Computed values

1. Ti4MoC4 (I4/m), dilute Cu solute: r²SCAN Cu solution energy E_sol 1.85 eV, ΔH_sol(Cu) at saturation 1.85 eV, Cu impurity relaxation volume Ω_rel -0.8 Å^3, heat of solution at saturation minus that from the element 0.00 eV
2. Bi3Te2S (P-3m1), interstitial Cu: a hydrogen-like model (on r2SCAN+rVV10's band mass) (remark: a hydrogen-like estimate) acceptor ionization energy ΔE_A from the valence band edge 0.00 eV, depth of the defect's deepest level from the nearer band edge 0.00 eV
3. Hg2Ge2AsP3 (C2): HSE06 calculated energy band gap 0.5 eV
4. ScAlCO (P63mc): r2SCAN+rVV10 crystal density 3.60 g/cm³, energy relative to competing phases -37 meV atom⁻¹, atomization energy per atom 6.59 eV atom⁻¹
5. β-Ti3Au (Pm-3n): r²SCAN rigidity modulus 77 GPa, Young's modulus 196 GPa
6. CuGeAsTe(010) (No. 29): r²SCAN surface energy 0.3 J/m²
7. LaAs₅ (No. 11): r²SCAN calculated minimum direct energy gap 0.47 eV
8. CdAl₄Sb₄S (No. 160): r2SCAN, without spin-orbit coupling, over all directions average electron effective mass 0.20 m₀
9. Lu2Sn2O7 (Fd-3m): r²SCAN atomic volume 12 Å3/atom
10. SrAuAl4Ge2 (R-3m): r²SCAN net spin moment 0.0 μ_B/atom
11. Zr₃GaO(010) (No. 63): r2SCAN+rVV10 surface energy 1.9 J/m²
12. Ga₂SiTe (No. 115): the study of doping limits (r2SCAN, against HSE06's band edges) lowest Fermi level attainable by p-type doping, referenced to the VBM 0.19 eV, depth of the n-type pinning level below the bottom of the conduction band -0.18 eV, larger of the doping-limit offsets E_C − E_lim(n) and E_lim(p) − E_V 0.19 eV
13. RbMg₄As₂P (No. 123): r2SCAN+rVV10 calculated minimum direct energy gap 1.67 eV
14. InS (indium monosulfide) (No. 139), interstitial lithium (Liᵢ): a hydrogen-like model (on r2SCAN's band mass) (remark: a hydrogen-like estimate) donor ionisation energy (E_C − E_D) 0.00 eV, depth of the defect's deepest level from the nearer band edge 0.00 eV
15. Rh (rhodium metal), (111) surface plane: r2SCAN+rVV10 work function 5.2 eV [experimental value: work function = 5.4 eV (fcc, (111) face)]
16. HfBi4 (P4/mcc): r2SCAN+rVV10 rigidity modulus 16 GPa, Young's modulus 41 GPa